Calculated properties

- Ti3W2 (R-3m): BEEF-vdW atomic volume 16.5 Å^3/atom
- Cr4N (Cmmm), at p = 7.5 GPa: MACE-MPA-0 (machine-learned potential) atomic volume 10.1 Å^3/atom
- SbTe (I4/mmm): PET-OMat-S (machine-learned potential) atomic volume 32.9 Å^3/atom
- Mg2SnO4 (Pbam): r²SCAN atomic volume 11.1 Å^3/atom
- WPt5 (P-62m), +3% uniaxial strain along [1-100]: GGA-PBEsol atomic volume 15.2 Å^3/atom
- SnB2TiS6 (R-3), (0001) in-plane biaxial strain of +1%: r²SCAN atomic volume 20.3 Å^3/atom
- chalcopyrite AgGaS2: DFT-LDA atomic volume 20.3 Å^3/atom; vs experiment: volume = 21.30 Å³/atom (diffraction)
- CdMgZnSSe2 (Cc), +0.75% uniaxial strain along [010]: GGA-PBEsol atomic volume 24.3 Å^3/atom
- ordered Ga0.25In0.75As (Pmn2_1): r²SCAN atomic volume 26.9 Å^3/atom
- BaSe3 (P-421m), at 0.5 GPa: GGA-PBEsol atomic volume 26.6 Å^3/atom; vs experiment: BaSe3 (P-421m) at ambient pressure: volume = 28.15 Å³/atom (diffraction)
- BaSr (Pm-3m): r2SCAN+D4 atomic volume 60.2 Å^3/atom
- Sc2Zr2FeRuCo2 (I4mm): r2SCAN-L atomic volume 15.9 Å^3/atom
- Au3InSnBi (R3): PET-OMAD-S (machine-learned potential) atomic volume 22.5 Å^3/atom
- gamma-P3N5, at p = 4 GPa: GGA-PBEsol atomic volume 9.0 Å^3/atom; vs experiment: P3N5 (Imm2) at ambient pressure: volume = 9.25 Å³/atom (diffraction)
- WS3 (Imma): PET-MAD-S 1.6 (machine-learned potential) atomic volume 19.0 Å^3/atom
- wurtzite BeTe (P63mc), +2.4% biaxial strain in the (0001) plane: r²SCAN atomic volume 23.6 Å^3/atom
- ordered K1.5Na0.5Mo0.5W0.5O4 (P3m1): r²SCAN atomic volume 17.0 Å^3/atom
- Ca2PdRh (Fm-3m): r²SCAN atomic volume 20.4 Å^3/atom
- IrGe (R-3m): AM05 atomic volume 16.5 Å^3/atom; vs experiment: IrGe (Pnma): volume = 15.37 Å³/atom (diffraction)
- WC-type ZrSe (P-6m2): HSE atomic volume 19.7 Å^3/atom
- AlBP2 (P3m1), at 6 GPa: rSCAN atomic volume 15.2 Å^3/atom
- MgCuIn (I4mm): rMS-RPBEl atomic volume 18.3 Å^3/atom
- CaCu4Cd (F-43m): mBEEF atomic volume 15.7 Å^3/atom
- SrYIr4 (F-43m): rev-vdW-DF2 atomic volume 18.4 Å^3/atom
- ordered PbSe0.5Te0.5 (R-3m): optB88-vdW atomic volume 33.8 Å^3/atom
- Li2TlI3 (P-4m2), at p = 4 GPa: DFT-LDA atomic volume 27.7 Å^3/atom
- LaMg2Ag4 (I4/mmm): HSE atomic volume 21.2 Å^3/atom
- SrZnSi (P6_3/mmc): MS-PBEl atomic volume 24.3 Å^3/atom
- BaLu2O4 (Cmcm): PET-MAD-S 1.6 (machine-learned potential) atomic volume 14.9 Å^3/atom
- Mg2CuSi2 (P4/mbm): PET-OMAD-S (machine-learned potential) atomic volume 16.2 Å^3/atom
- tetragonal SiS2, +0.5% uniaxial strain parallel to [100]: PET-OMat-S (machine-learned potential) atomic volume 23.4 Å^3/atom; vs experiment: unstrained SiS2 (I-42d): volume = 21.34 Å³/atom (diffraction)
- Mg6ZnAl (Pm-3): PET-OMAD-S (machine-learned potential) atomic volume 20.3 Å^3/atom